## HfZrO₄ (space group Pc)
r2SCANh results
calculated band gap: 5.19 eV

## TiSO₅ (space group Pnma)
PBE0 results
calculated band gap: 4.32 eV

## alpha-WB (space group I41/amd), -3% biaxial strain in the (001) plane, other dimensions held
GGA-PBE results
calculated band gap: 0.00 eV
expt.: unstrained WB (I41/amd): band gap = 0 eV (a metal, no gap)

## Bi2ScSbTe6, sheet
GGA-PBE results
calculated band gap: 0.92 eV

## WMoO₆ (space group P4mm)
HSE results
calculated band gap: 1.20 eV

## PtS2, sheet
LDA results
calculated band gap: 1.77 eV

## Si₅Ge₇N₁₆ (space group P1)
GLLB-SC results
calculated band gap: 5.15 eV

## BeLa₂P₂Te (space group P-6m2)
HSE06@PBE results
calculated band gap: 2.05 eV

## HfSiGe₂ (space group P-4m2)
r²SCAN results
calculated band gap: 0.00 eV

## Cs₂Se (space group P6₃/mmc), at 0.5 GPa
GLLB-SC results
calculated band gap: 4.67 eV

## TaNb₃N₄ (space group P-6m2), +0.5% biaxial strain in the (10-10) plane
LDA results
calculated band gap: 0.00 eV

## Ga3AlAs4 (space group I-42m), +3% uniaxial strain along [100]
GGA-PBEsol results
calculated band gap: 0.58 eV
expt.: Ga0.75Al0.25As (alloy, F-43m): band gap = 1.81 eV (film, 300 K, direct, reflectivity)

## Ru₂GeSi (space group P2₁), +1.6% uniaxial strain along [001]
HSE06@PBE results
remark: doubtful: the k-points may have missed a band edge, or a crossing of bands
calculated band gap: 0.25 eV
expt.: unstrained RuSi0.5Ge0.5 (alloy, P213): band gap = 0.2 eV (electrical transport)

## AgTaO₃ (space group R-3c)
HSE results
calculated band gap: 3.18 eV

## CaSrO4 (space group I422), -1.5% uniaxial strain along [001]
vdW-DF2 results
calculated band gap: 2.32 eV

## RuB₄ (space group Pnnm), at 6 GPa
GGA-PBEsol results
calculated band gap: 0.00 eV